Calculated properties

1. B2 VRu [Pm-3m]: DFT-PBE mean atomic volume 13.6 Å^3/atom; vs lab value: volume 13.50 Å³/atom (diffraction)
2. Al2S2Te [Cc, monoclinic]: HSEsol mean atomic volume 24.5 Å^3/atom
3. GdPt2Al [Pnma]: DFT-r2SCAN mean atomic volume 18.5 Å^3/atom
4. LiO4VZn [I-4, tetragonal]: DFT-r2SCAN mean atomic volume 12.8 Å^3/atom
5. As2La2Pt [P63/mmc, hexagonal]: DFT-r2SCAN mean atomic volume 25.4 Å^3/atom
6. Fe4ZrN5 [R3m]: DFT-r2SCAN mean atomic volume 11.5 Å^3/atom
7. NbO4Tl3 [Imm2, orthorhombic]: DFT-HSE06 mean atomic volume 22.6 Å^3/atom
8. Ag4Ca9Si5 [P4/mmm, tetragonal]: DFT-r2SCAN mean atomic volume 27.8 Å^3/atom
9. F8TiV [P4/mmm, tetragonal]: r²SCAN+U mean atomic volume 12.3 Å^3/atom
10. GaLiMg2Se4 [I-4, tetragonal]: DFT-HSE06 mean atomic volume 24.8 Å^3/atom
11. B2O3 [P1, triclinic]: r²SCAN0 mean atomic volume 7.2 Å^3/atom; vs lab value: B2O3 (P3121): volume 9.05 Å³/atom (diffraction)
12. Ba2FeMoO6 [I4/mmm, tetragonal]: DFT-r2SCAN mean atomic volume 13.2 Å^3/atom; vs lab value: Ba2FeMoO6 (Fm-3m): volume 13.13 Å³/atom (diffraction)
13. As2Ge2Te10W5 [P3m1, trigonal]: r²SCAN+rVV10 mean atomic volume 25.6 Å^3/atom
14. BrLuS [Pmmn, orthorhombic]: DFT-PBE mean atomic volume 32.8 Å^3/atom
15. Li2US3 [C2/m]: DFT-HSE06 mean atomic volume 20.1 Å^3/atom
16. LaSeBr [Pbca]: r²SCAN+rVV10 mean atomic volume 31.4 Å^3/atom
17. inverse perovskite AlNTi3: DFT-PBE mean atomic volume 14.1 Å^3/atom
18. BrSe2Tl5 [I4/mcm, tetragonal]: r²SCAN+rVV10 mean atomic volume 30.0 Å^3/atom
19. O3U [C2/m, monoclinic]: DFT-r2SCAN mean atomic volume 16.6 Å^3/atom; vs lab value: O3U (Pm-3m): volume 17.82 Å³/atom (diffraction)
20. CsHO [P4mm, tetragonal]: r²SCAN+rVV10 mean atomic volume 18.1 Å^3/atom
21. AlCa2Si2 [P4/mbm, tetragonal]: DFT-r2SCAN mean atomic volume 21.5 Å^3/atom
22. Li2N3Re [Cmc21, orthorhombic]: DFT-PBE mean atomic volume 12.6 Å^3/atom
23. O6PbTi2 [P-31m, trigonal]: HSEsol mean atomic volume 11.0 Å^3/atom
24. CoMnNa2P2 [P4/nmm, tetragonal]: DFT-r2SCAN mean atomic volume 17.1 Å^3/atom
25. CoFe4O8 [R3m, rhombohedral]: r²SCAN+U mean atomic volume 10.9 Å^3/atom
26. Cl7MnW [C2/m, monoclinic]: r²SCAN+rVV10 mean atomic volume 24.5 Å^3/atom
27. Cl5CrRb2 [P4/mmm, tetragonal]: r²SCAN+U mean atomic volume 30.4 Å^3/atom
28. Cs4PdSn4 [C2/c, monoclinic]: DFT-PBE mean atomic volume 43.9 Å^3/atom
29. Co6HMn2 [Fm-3m, cubic]: DFT-r2SCAN mean atomic volume 10.6 Å^3/atom
30. AgCuZr2F11 [Cmmm]: DFT-r2SCAN mean atomic volume 15.2 Å^3/atom
31. Al2TeSe2 [I41md]: r²SCAN+rVV10 mean atomic volume 28.2 Å^3/atom
32. B2RhTa2 [P4/mbm, tetragonal], without spin polarization: DFT-PBE mean atomic volume 12.0 Å^3/atom